Simulation summary

We ran DFT (LDA) on the ordered PbS₀.₈Te₀.₂ (110) surface (space group C2/m, monoclinic) (8.2 Å thick film) and found that its electron affinity is 3.9 eV. We ran HSE06@PBE on a two-dimensional (2D) nanosheet of ordered ZrSe₀.₂₅S₁.₇₅ and found that its electron affinity is 4.8 eV. We ran r²SCAN+D3(BJ) on a two-dimensional (2D) nanosheet of α-bismuth telluride (1L nanosheet) and found that its electron affinity is 4.3 eV. When Bi2Te3 (R-3m) is measured, the electron affinity is 5.2 eV. When the aluminum antimonide (110) surface (space group F4̄3m, cubic) (10.9 Å thick film) is calculated with PBE+D3, the electron affinity is 4.2 eV. When it is measured, the electron affinity is 3.6 eV ((110) face, photoelectric threshold minus the band gap). When the Sn₃SeTe₂ (101̄0) surface (space group P3̄m1, trigonal) (7.6 Å thick film) is calculated with DFT (LDA), the electron affinity is 4.7 eV. When the Al_B defect in a sheet of boron arsenide (site fraction 1/16) is calculated with DFT-PBE, the electron affinity is 4.0 eV. We ran revTPSS on a (110)-oriented slab of zinc selenide (about 10 Å thick, with oxygen in place of the outermost selenium) and found that its electron affinity is 4.6 eV. We ran PBE+rVV10L on a two-dimensional (2D) nanosheet of Ga₂AlIn₃Se₆ (remark: doubtful) and found that its electron affinity is 4.1 eV. We ran DFT (r2SCAN) on the α-LiSiNO (100) surface (7.9 Å thick film) and found that its electron affinity is 2.1 eV. When the AlGa₄As₄Sb (010) surface (space group Cm, monoclinic) (8.1 Å thick film) is calculated with r²SCAN+rVV10, the electron affinity is 4.0 eV. We ran PBE+D3(BJ) on a two-dimensional (2D) nanosheet of gamma-gallium selenide (space group R3m, rhombohedral) (thickness of 2 layers) and found that its electron affinity is 3.9 eV. In experiments on GaSe (phase not stated), the electron affinity is 3.35 eV. When the ordered In₀.₂Ga₀.₈P (112̄0) surface (space group R3m, rhombohedral) (7.8 Å thick film) is calculated with DFT (LDA), the electron affinity is 4.2 eV. When a two-dimensional (2D) nanosheet of Hf₂PSe₂Cl is calculated with DFT-PBE, the electron affinity is 5.2 eV. We ran DFT-PBEsol on the AlGaNP (010) surface (space group Cm, monoclinic) (5.2 Å thick film) and found that its electron affinity is 4.0 eV. We ran DFT-PBEsol on the (001) surface of ZrTiO4 (space group C2/m) (7.2 Å film) and found that its electron affinity is 3.3 eV. When the w-aluminum nitride (101̄0) surface (10.8 Å thick film) is calculated with PBEsol+D3(BJ), the electron affinity is 3.0 eV. In experiments on AlN (wurtzite, P63mc), the electron affinity is 1.9 eV (298 K). When the Pb₅SSe₂Te₂ (112̄0) surface (space group R3m, rhombohedral) (4.4 Å thick film) is calculated with DFT (r2SCAN), the electron affinity is 3.2 eV. We ran DFT-PBE on the scandium tantalate (100) surface (space group I4̄m2, tetragonal) (7.8 Å thick film) and found that its electron affinity is 3.7 eV. We ran DFT (LDA) on a (110)-oriented slab of SnPbTe₂ (~10 Å thick ({100} of the parent cubic lattice)) and found that its electron affinity is 4.1 eV. When a two-dimensional (2D) nanosheet of 4H-tin disulfide (space group P6₃mc, hexagonal) (1L nanosheet) is calculated with hybrid DFT (HSE06), the electron affinity is 4.9 eV. Experiment gives SnS2 (P-3m1) an electron affinity of 4.24 eV. We ran revPBE on a sheet of Ge2SSe (space group P21/m) (4 layers) and found that its electron affinity is 3.4 eV. When the cubic ruthenium ditelluride (001) surface (12.8 Å thick film) is calculated with DFT-PBEsol, the electron affinity is 4.6 eV. We ran LAK on the (100) facet of stishovite (silica) (6.3 Å thick film) and found that its electron affinity is 3.7 eV. Experimentally, SiO2 (phase not stated) has an electron affinity of 0.9 eV. We ran DFT (LDA) on the ordered Cd₀.₆Hg₀.₄Se (100) surface (space group I4̄m2, tetragonal) (6.5 Å thick film) and found that its electron affinity is 4.5 eV. When the BiBaLi (101̄0) surface (space group P6̄2m, hexagonal) (14.5 Å thick film) is calculated with DFT (LDA), the electron affinity is 2.4 eV. We ran DFT-PBE on the titanium orthosilicate (110) surface (space group I4₁md, tetragonal) (8.8 Å thick film) and found that its electron affinity is 5.4 eV. When the (11-20) surface of La2SSe2 (space group P-6m2) (4.6 Å film) is calculated with DFT (r2SCAN), the electron affinity is 3.3 eV. We ran PBE+D3 on the (11-20) surface of MgZnO2 (space group P3m1) (9.8 Å film) and found that its electron affinity is 3.6 eV. We ran HSEsol on a two-dimensional (2D) nanosheet of PtHfSSe₃ (space group Pm, monoclinic) (thickness of 2 layers) (remark: doubtful) and found that its electron affinity is 4.7 eV. When the In₂CuAuO₄ (010) surface (space group C2/m, monoclinic) (5.0 Å thick film) is calculated with PBE+D3(BJ), the electron affinity is 4.4 eV. We ran DFT (LDA) on a two-dimensional (2D) nanosheet of ordered W₀.₅Mo₀.₅S₂ (space group Pmmn, orthorhombic) (thickness of 2 layers) and found that its electron affinity is 4.2 eV. We ran hybrid DFT (HSE06) on a two-dimensional (2D) nanosheet of ordered AlSe₀.₅S₀.₅ (remark: doubtful) and found that its electron affinity is 3.2 eV.